cubic Cs1 F3 Tl1 in Fm-3m (ε_biax = -1% in the (001) plane) was studied in HSE06@PBE, where its calculated band gap equals 2.64 eV.
Within LDA, orthorhombic Ni1 Sn1 in Pnma (-2.25% strain applied along the [001] axis) is found to have a lowest optical phonon at the zone centre (negative if imaginary) of 83.95 cm⁻¹.
Within PET-OMat-S (machine-learned potential), zinc-blende InAs in F-43m (-0.75% uniaxial strain along [111]) is found to have an energy relative to the unstrained cell of 0.458 meV/atom and a uniaxial stress, positive in tension of -0.641 GPa.
Na3LiI4 in P-43m was studied in vdW-DF, where its hole mass (harmonic mean over directions) equals 1.374 m_e, its shear modulus (Hill average) equals 2.82 GPa, its Young's modulus (Hill average) equals 7.86 GPa, its elastic constant C11 equals 14.14 GPa and its elastic constant C12 equals 11.46 GPa.
Within PW91, orthorhombic ordered W0.5Mo0.5 in Pmmm (ε_biax = -1.5% in the (100) plane) is found to have a density of states within about 0.2 eV of the Fermi level of 0.543 states/eV per atom.
In the lab, unstrained Ca2FeMoO6 (P21/c) shows a volume of 11.52 Å³/atom (diffraction). Within PET-MAD-S 1.6 (machine-learned potential), double perovskite Ca2FeMoO6 (ε_biax = +1.5% in the (010) plane) is found to have a volume of 11.0 Å³ per atom.
Within SevenNet-0 (machine-learned potential), orthorhombic Al3 Bi1 La2 O9 in Cmmm is found to have an energy of formation of -2.91 eV per atom.
tetragonal ordered Sn0.25Si0.75 in P-4m2 (in the GeSi3 lattice) was studied in GGA-PBEsol, where its bulk modulus equals 116 GPa.
Experiment gives SbO2 (C2/c) a volume of 12.66 Å³/atom (diffraction). Within MACE-MPA-0 (machine-learned potential), clinocervantite (SbO2) is found to have a volume of 13.8 Å³ per atom.
rhombohedral Mn1 O3 Zr1 in R-3 was studied in GGA-PBE, where its calculated band gap equals 2.15 eV.
As measured, Bi1 Te1 (P-3m1) has a volume of 33.94 Å³/atom (diffraction). cubic Bi1 Te1 in F-43m was studied in PBE+D3(BJ), where its volume equals 45.2 Å³ per atom.
A 2D sheet of In2 S2 Sb2 Se1 Te3 was studied in HSEsol, where its calculated band gap equals 0.00 eV.
Within SevenNet-0 (machine-learned potential), TiSiO4 in F-43m (started as F-43m) is found to have a shear modulus (Hill average) of 24.45 GPa, a Young's modulus (Hill average) of 68.61 GPa, an elastic constant C11 of 139.1 GPa, an elastic constant C12 of 106.9 GPa, an elastic constant C44 of 32.38 GPa and a Poisson's ratio (Hill average) of 0.403.
Experiment gives SnSe0.8Te0.2 (alloy, Pnma) at ambient pressure an optical gap of 0.6 eV (298 K, Te content approximately 20%, near solubility limit). Within LAK, monoclinic ordered SnSe0.8Te0.2 in C2/m (under an applied pressure of 0.5 GPa) is found to have a calculated band gap of 0.00 eV.
When Bi1 O4 Ta1 (Pnna) is measured, the volume is 13.72 Å³/atom (diffraction). Within GGA-PBE, tetragonal Bi1 O4 Ta1 in P-4m2 is found to have a volume of 12.8 Å³ per atom.
Within GGA-PBEsol, 9R Li (+2% strain applied along the [0001] axis) (remark: without LO-TO splitting) is found to have a top optical phonon of 266 cm⁻¹.
Within r²SCAN, monoclinic ordered Hf1.5Zr1.5O in C2 (remark: doubtful: it includes the strain energy of another functional's geometry) is found to have an energy of formation of -1.52 eV per atom.
Within GGA-PBEsol, orthorhombic Br1 F5 Pb3 in Cmc21 (under an applied pressure of 4.5 GPa) is found to have a volume of 17.3 Å³ per atom.
When SiC (R3m) at ambient pressure is measured, the volume is 10.33 Å³/atom (diffraction). 4H-SiC in P63mc (under an applied pressure of 6 GPa) was studied in Tersoff (force field), where its volume equals 10.1 Å³ per atom.
hexagonal Ca1 I2 in P63mc was studied in LDA (VWN), where its calculated smallest direct gap equals 3.931 eV.
When Ir1 Na2 O3 (C2/m) is measured, a = 5.427, b = 9.395, c = 5.614 Å (monoclinic honeycomb, single crystal, x-ray diffraction, on the paper's own axes). monoclinic Ir1 Na2 O3 in C2/m was studied in GGA-PBE, where its lattice constant a equals 5.540 Å, its lattice constant b equals 9.571 Å, its lattice constant c equals 5.643 Å, its density equals 6.742 g/cm³, its mean distance to the nearest neighbour equals 2.142 Å and its β of the conventional cell equals 109.5 °.
Within HSE06@PBE, rhombohedral CsGeBr3 (sheared by +0.75% between the [0001] and [11-20] axes) is found to have a calculated smallest direct gap of 0.961 eV.
rhombohedral Al1 Ga2 Lu1 O6 in R3 (ordered, space group R3, 100% unlike pairs) was studied in SevenNet-l3i5 (machine-learned potential), where its volume equals 10.6 Å³ per atom.
As measured, MgO (Fm-3m) at ambient pressure has a volume of 9.44 Å³/atom (diffraction). Within LDA, h-MgO in P63/mmc (under an applied pressure of 4 GPa) is found to have a volume of 10.4 Å³ per atom.